Pb2ZrTiO6 [I4/m, #87], +1.2% biaxial strain in the (001) plane by MACE-MPA-0 (machine-learned potential) → strain-induced change in total energy 3.025 meV atom⁻¹, direction-averaged in-plane stress σip (positive for tension) 2.942 GPa
Na11Li3Co2O9 [P3, #143] by DFT-r2SCAN → maximum site-projected spin moment 2.580 μ_B
γ-MoC by DFT-PBEsol → incompressibility 374 GPa
L11 PtCu [R-3m, #166], at 9 GPa by DFT-PBEsol → N(E) within ~0.2 eV of EF 0.402 states/eV per atom, average electron speed at the Fermi level 7.713 10⁵ m/s, intraband plasma frequency ωp (isotropic average) 7.280 eV, free-carrier plasma energy in the ab plane 8.160 eV, c-axis Drude plasma frequency 5.083 eV, ρ0λ averaged over transport directions 7.818 10⁻¹⁶ Ω m²
BaGeCO [P3m1, #156] by r2SCAN+rVV10 → average volume per atom 20 Å^3/atom
ZnH2O2, freestanding sheet by PBEsol+D3(BJ) (remark: without LO-TO splitting) → highest optical phonon frequency at Γ 3690 cm^-1
rutile-type SiO2 by rigid-ion Morse (force field) → C44 129.3 GPa, Poisson's ratio from the Hill-averaged bulk and shear moduli 0.291, polycrystalline P-wave velocity 11.09 km/s, isotropic aggregate VS 6.024 km/s, θD from the mean sound velocity 986.3 K [observed: C44 252 GPa (stishovite (rutile structure), 298 K), Poisson's ratio 0.217 (single crystal, Hill average of measured single-crystal constants), longitudinal speed of sound 11.92 km/s (stishovite, 300 K), transverse speed of sound 7.12 km/s (stishovite, polycrystal, 298 K, ultrasonic interferometry), Debye temperature 1183 K (single crystal, from elastic constants, mean sound speed from measured single-crystal elastic constants)]
In4GaAs3Sb2 [Cm, #8] by DFT (LDA) (remark: doubtful: it includes the strain energy of another functional's geometry) → E_form -0.2 eV per atom
Pd2NBr [P42, #77] by DFT-r2SCAN → N(E) within ~0.4 eV of EF 0.566 states/eV per atom
HgPbSe2 [P3m1] by RPBE → lowest ω_opt(Γ) (< 0 if imaginary) 15.98 cm^-1
Fe2Co3PtNi6 [Pm, #6] by SevenNet-0 (machine-learned potential) → E_form 0.0 eV per atom
Pt2NCl [P42, #77], +1.5% biaxial strain in the (001) plane, other dimensions held by PET-OMat-S (machine-learned potential) → strain-induced change in total energy 3.983 meV atom⁻¹, direction-averaged in-plane stress σip (positive for tension) 1.886 GPa
RbK5Br6 [C2/m, #12] by DFT-r2SCAN → average electron effective mass 0.38 m₀
zinc-blende Si0.5Ge0.5 by DFT-r2SCAN → calculated min. direct gap 2.081 eV
BaAl2ZrO6 [R32, #155] by PBE0@PBE → calculated min. direct gap 5.736 eV
InGaPAs [R3m, #160] by PW91 → E_form -0.3 eV per atom
InBTeF4 [F-43m] by PET-MAD-S 1.6 (machine-learned potential) → C11 50.05 GPa, C12 40.76 GPa, C44 -10.22 GPa
MoNbSe4 [P-6m2, #187], at 2 GPa by GFN1-xTB (tight binding) → average volume per atom 18 Å^3/atom
ordered W0.5Mo0.5S2 [P-6m2, #187] by PBE+D3(BJ) → average volume per atom 17 Å^3/atom
GaAl2N3 [P3m1, #156] by r2SCANh → calculated energy band gap 4.3 eV [observed: GaAl2N3 (alloy, P63mc): band gap 4.87 eV (film, optical transmittance and reflectance)]
Hf2GeO6 [P-3m1] by MACE-MPA-0 (machine-learned potential) → average volume per atom 10 Å^3/atom
SrSc2HfO6 [R32] by SevenNet-0 (machine-learned potential) → average volume per atom 13 Å^3/atom
Na2WO4 [Fd-3m], +2.4% biaxial strain in the (001) plane, other dimensions held by DFT-r2SCAN → calculated min. direct gap 5.389 eV
Sr2MnS4 [I4/mmm], +1.2% biaxial strain in the (001) plane by DFT-PBEsol → average volume per atom 22 Å^3/atom
MgHf2O5 [Cmcm], on the lattice of MgTi2O5 by LDA+U (remark: doubtful) → hole effective mass mh* harmonically averaged over directions 1.311 m₀
InGa2Al3P6 [Cm, #8] by GFN1-xTB (tight binding) → G_Hill 35.53 GPa, VRH-averaged elastic modulus E 91.36 GPa
NaLaTi2O6 [Pmm2, #25], at 7.5 GPa by MACE-MPA-0 (machine-learned potential) → average volume per atom 12 Å^3/atom
Ge2SiN4 [Cc, #9], -1.5% biaxial strain in the (001) plane by DFT-r2SCAN (remark: doubtful) → hole effective mass mh* harmonically averaged over directions 1.367 m₀
TiSiO4 [Cmmm, #65] by DFT-PBEsol → hole effective mass mh* harmonically averaged over directions 1.773 m₀, G_Hill 149.6 GPa, VRH-averaged elastic modulus E 375.8 GPa, Poisson's ratio from the Hill-averaged bulk and shear moduli 0.256, polycrystalline P-wave velocity 10.36 km/s
Ag3Zn3Sn2 [Pmm2, #25], +2.25% shear strain between [010] and [001] by PET-MAD-S 1.6 (machine-learned potential) (remark: doubtful: it relaxed to a cell whose proportions differ from the given one's by over 8%) → strain-induced change in total energy -0.144 meV atom⁻¹, shear stress -0.081 GPa
Fe3Rh3AsP2 [Pm, #6] by MACE-MPA-0 (machine-learned potential) → average volume per atom 13 Å^3/atom
Fe5Co4Pd [P4/mmm, #123], +2% biaxial strain in the (001) plane, other dimensions held by DFT-PBE → maximum site-projected spin moment 2.944 μ_B, strain-induced change in total energy 10.74 meV atom⁻¹, direction-averaged in-plane stress σip (positive for tension) 6.972 GPa